Simulation summary

When In₂Sb₂B₃N₇ (Imm2, #44) is calculated with BEEF-vdW, the N(E) within ~0.4 eV of EF is 0.148 states/eV per atom.
We ran mBEEF on W2Pt2AlCu (P21/m) (-2% biaxial strain in the (001) plane) and found that its N(E) within ~0.4 eV of EF is 0.473 states/eV per atom.
When Ti₃Co₂Ni (C2/c, #15) (-2.25% uniaxial strain along [001]) is calculated with GGA-PBEsol, the N(E) within ~0.4 eV of EF is 0.714 states/eV per atom, the energy difference ΔE with respect to the unstrained lattice is 4.662 meV per atom and the applied uniaxial stress (σ > 0 for tension) is -4.826 GPa.
When Sc2Cu9Ga (P4/mmm) is calculated with PBEsol+SOC, the N(E) within ~0.4 eV of EF is 0.554 states/eV per atom.
We ran HSE on Zr₄PtIn₂Ga (P4/mmm, #123) and found that its N(E) within ~0.4 eV of EF is 0.551 states/eV per atom.
When Zr₅CrN₆ (C2/m, #12) (on the lattice of Ti5CrN6) is calculated with vdW-DF2, the N(E) within ~0.4 eV of EF is 0.446 states/eV per atom.
When FeAu (R-3m) (spins ferromagnetic) is calculated with LDA, the N(E) within ~0.4 eV of EF is 0.933 states/eV per atom, the spin polarisation in the vicinity of the Fermi level is -67.50 % and the largest atomic spin magnetic moment is 2.703 μ_B. Experimentally, FeAu (P4/mmm) has an ordered moment of 2.5 μB (film, for Fe).
When Ta₃CuAu₂Zn₆ (Cmmm, #65) is calculated with r²SCAN, the N(E) within ~0.4 eV of EF is 0.347 states/eV per atom, the shear modulus (VRH average) is 58.20 GPa, the polycrystalline Young's modulus (Hill) is 154.8 GPa, the νH is 0.330, the longitudinal wave velocity of the polycrystalline aggregate is 4.255 km s⁻¹ and the polycrystalline transverse sound velocity is 2.143 km s⁻¹.
We ran r²SCAN on CoFe₃N₄ (Pmm2, #25) and found that its N(E) within ~0.4 eV of EF is 0.523 states/eV per atom and its energy per atom referenced to the Pc atomic arrangement is -0.516 meV per atom.
When PbSn4HgSe6 (P2/m) (+3% biaxial strain in the (010) plane) is calculated with r²SCAN, the N(E) within ~0.4 eV of EF is 0.187 states/eV per atom, the energy difference ΔE with respect to the unstrained lattice is 9.901 meV per atom and the direction-averaged in-plane stress σip (positive for tension) is 1.949 GPa.
When ordered TaMoS₃.₅Te₀.₅ (P3m1, #156) is calculated with vdW-DF3-opt1, the N(E) within ~0.4 eV of EF is 0.366 states/eV per atom.
We ran TM on Mo4GaTe4Se4 (F-43m) (+0.75% biaxial strain in the (001) plane) and found that its N(E) within ~0.4 eV of EF is 0.551 states/eV per atom.
When Co₆NiPd (Pm, #6) (Pm order with 56% unlike pairs) is calculated with r²SCAN, the N(E) within ~0.4 eV of EF is 0.788 states/eV per atom, the spin polarisation in the vicinity of the Fermi level is -66.87 %, the largest atomic spin magnetic moment is 1.968 μ_B and the energy per atom referenced to the Pmm2 atomic arrangement is -0.637 meV per atom.
We ran WC on Mn₃PtPdNi₇ (Pmmm, #47) (at 6 GPa) and found that its N(E) within ~0.4 eV of EF is 1.061 states/eV per atom, its spin polarisation in the vicinity of the Fermi level is 9.80 % and its largest atomic spin magnetic moment is 3.181 μ_B.
We ran N12 on L12 VPd₃ (spins up-up-down-down) and found that its N(E) within ~0.4 eV of EF is 1.233 states/eV per atom, its largest atomic spin magnetic moment is 1.162 μ_B and its E − E(FM start) is 63.02 meV per V atom.
We ran r²SCAN on HfCrNb₂C₄ (C2/m, #12) (no spin) and found that its N(E) within ~0.4 eV of EF is 0.551 states/eV per atom.